orthorhombic Cd3Hg2Te5 [Imm2, orthorhombic] was studied in Stillinger-Weber (force field) (remark: without LO-TO splitting), where its top optical phonon equals 200 cm⁻¹. Within MACE-MPA-0 (machine-learned potential), trigonal CoAu2CuIn [P3m1, trigonal] is found to have an energy of formation of 0.18 eV per atom. monoclinic Ba3Sr2ZnO6 [C2, monoclinic] was studied in HSE06, where its mean distance from the Zn site to its 6 nearest neighbours equals 2.533 Å. hexagonal SiS2 [P63/mmc, hexagonal] was studied in LDA, where its volume equals 17.0 Å³ per atom. Measurements on SiS2 (I-42d) find a volume of 21.34 Å³/atom (diffraction).